Calculated properties

| compound | space group | case | theory | remark | result | measured |
|---|---|---|---|---|---|---|
| InGa3N4 | No. 187 | - | PET-OMat-S (machine-learned potential) | - | E_f -0.08 eV per atom | - |
| AlIn3O6 | No. 146 | (10-10) plane strained biaxially by -3%, remaining dimensions unchanged | HSE06@PBE | - | calculated bandgap 3.44 eV | - |
| EuSrSeTe | R3m | - | SCAN | - | mean Fermi velocity ⟨vF⟩ 1.365 10⁵ m/s; maximum site-projected spin moment 6.656 μB | - |
| Ge7Si5 | No. 5 | - | DFT-r2SCAN | without LO-TO splitting | highest-frequency Γ mode without LO–TO splitting 467 cm-1 | - |
| NiAuSn8 | No. 21 | (001) biaxial strain, ε = -2% | DFT-PBE | - | volume 24.6 Å3/atom | - |
| gallium(II) selenide | - | 2D sheet, isotropic in-plane strain of -1.2% | DFT-r2SCAN | - | calculated lowest direct bandgap 2.843 eV | - |
| Sr2ZrTiO6 | No. 225 | fixed Ba2ZrTiO6 cell | DFT-PBE | doubtful | directional harmonic mean hole mass ⟨1/mh*⟩⁻¹ 1.286 m₀ | - |
| RuCoSi4 | No. 166 | - | DFT-PBEsol | - | density of states N(E) averaged over approximately EF ± 0.2 eV 0.331 states/eV per atom | - |
| Sc2In2AlN5 | No. 160 | uniaxial ε_[0001] = -2.25%, ε⊥ = 0 | LAK | - | conduction-band effective mass 0.53 m₀ | - |
| alpha-calcium | - | - | DFT (LDA) | - | density of states N(E) averaged over approximately EF ± 0.2 eV 1.287 states/eV per atom | - |
| Ga5P3As2 | R3m | - | DFT-PBE | - | directional harmonic mean hole mass ⟨1/mh*⟩⁻¹ 0.129 m₀ | - |
| CdZnGa4O8 | No. 216 | at 20 GPa | optB88-vdW | - | volume 10.2 Å3/atom | - |
| Ti2S3Te | No. 156 | fixed Mo2S3Te cell | PBE+D3(BJ) | - | density of states N(E) averaged over approximately EF ± 0.2 eV 0.692 states/eV per atom; DOS spin polarization near EF 32.81 %; maximum site-projected spin moment 0.284 μB | - |
| MnCo | No. 187 | - | DFT-PBEsol | - | volume 10.0 Å3/atom | - |
| KLaZr2O6 | No. 121 | (001) biaxial strain, ε = -1.2% | DFT-PBEsol | - | conduction-band effective mass 1.23 m₀ | - |
| CaBi2 | No. 63 | - | DFT-r2SCAN | - | unit-cell parameter a 4.777 angstrom; b 17.32 angstrom; lattice constant c 4.530 angstrom; mass per unit volume 8.118 g/cc; average nearest-neighbor distance ⟨dNN⟩ 3.271 angstrom | a = 4.721, c = 4.619 Å (ZrSi2-type orthorhombic, 273 K, Cmcm setting, powder X-ray diffraction, on the paper's own axes) |